First-principles data

Calculations on tetragonal GaZnRu₂Cr [P4/mmm, No. 123] (superlattice, 1/1 stacking) with DFT-r2SCAN yield an atomic volume of 13.4 Å3/atom.
With MS-PBEl, we obtain for LiMgPdSn-type GaCoFeMn (superlattice, 1/1 stacking) (remark: doubtful) an atomic volume of 11.6 Å3/atom.
Calculations on Cr3Si-type trimolybdenum silicide with r²SCAN+SOC yield an atomic volume of 14.6 Å3/atom. As measured, it has a volume of 14.64 Å³/atom (diffraction).
With DFT-PBEsol, we obtain for orthorhombic Ga₂RuNiSc₂ [Pmma, No. 51] (superlattice, 2/2 stacking) an atomic volume of 15.5 Å3/atom.
Calculations on tetragonal CdAuY [P4/mmm, No. 123] with DFT-PBEsol yield an atomic volume of 21.5 Å3/atom.
Calculations on rhombohedral InAgSTe [R3m, No. 160] with MACE-MPA-0 (machine-learned potential) yield an elastic stiffness c44 of 9.62 GPa, a highest phonon frequency at q = 0 for the cell used in the calculation of 187.7 cm⁻¹, a Voigt-Reuss-Hill Poisson ratio ν_VRH of 0.415, a vL (polycrystal) of 3.183 km/s, a transverse sound velocity vt of the polycrystalline aggregate of 1.212 km/s and a θD^el of 131.2 K.
With DFT-r2SCAN, we obtain for orthorhombic SnHgSe [Cmme, No. 67] an atomic volume of 27.7 Å3/atom.
Calculations on tetragonal NiCoW₈ [P4/n, No. 85] (superlattice, 2/2 stacking) with DFT-PBEsol yield an E_form of 0.21 eV/atom.
Calculations on Cr4Ga [I4/m] with DFT (LDA) yield a calculated bandgap energy of 0.00 eV.
Calculations on PdNiSi [P4/nmm] with DFT-HSE06 yield a DOS within ~0.4 eV of EF of 0.115 states/eV per atom.
With optPBE-vdW, we obtain for orthorhombic CoTiSi [Pnma, No. 62] a DOS within ~0.4 eV of EF of 0.771 states/eV per atom.
Calculations on trigonal ordered ZrSSe₀.₇₅Te₀.₂₅ [P3m1, No. 156] with r²SCAN+D3(BJ) yield an atomic volume of 24.7 Å3/atom.
Calculations on RuIn2 [P4/mmm] with DFT-PBEsol yield a calculated bandgap energy of 0.00 eV.
With rSCAN, we obtain for rock-salt InSe [Fm-3m] an E_form of -0.54 eV/atom. As measured, InSe (phase not stated) has a formation enthalpy of -120 kJ/mol, or -0.622 eV/atom.
With DFT-PBEsol, we obtain for trigonal ordered RhAl₀.₅In₀.₅ [P3̄m1, No. 164] (superlattice, 3/3 stacking) an E_form of -0.71 eV/atom.
Calculations on tetragonal RuCoFeCr [I4̄m2, No. 119] (superlattice, 3/3 stacking) with MACE-MPA-0 (machine-learned potential) yield an E_form of 0.09 eV/atom.
Calculations on orthorhombic Sn₄Ir₄MgLi [Pmm2, No. 25] (superlattice, 1/1 stacking) with MACE-MPA-0 (machine-learned potential) yield a bulk modulus of 119 GPa.
Calculations on tetragonal WVLa₂N₄ [P4/mmm, No. 123] (superlattice, 1/1 stacking) with PET-OMat-S (machine-learned potential) yield an atomic volume of 14.1 Å3/atom.
With PET-OMat-S (machine-learned potential), we obtain for monoclinic BiCs₂SbTe₄ [Pm, No. 6] (superlattice, 1/1 stacking) an E_form of -0.58 eV/atom.
With DFT-HSE06, we obtain for ZnHgAs2P2 [R3m] (1 + 1 superlattice) (remark: doubtful: it includes the strain energy of another functional's geometry) an E_form of 0.21 eV/atom.
With DFT-PBEsol, we obtain for orthorhombic PtZrSi₂ [Cmcm, No. 63] an E_form of -0.91 eV/atom.
Calculations on hexagonal InAu [P6₃/mmc, No. 194] with DFT-HSE06 yield an E_form of -0.24 eV/atom. In experiments on InAu (phase not stated), the formation enthalpy is -10.8 kcal/mol (298.15 K).
With WC, we obtain for monoclinic AuAgGeO₂ [C2/c, No. 15] a harmonic average of the effective mass of holes over crystal directions of 0.495 mₑ.
With DFT-r2SCAN, we obtain for hexagonal MoNbC₂ [P6₃/mmc, No. 194] an E_form of -0.10 eV/atom.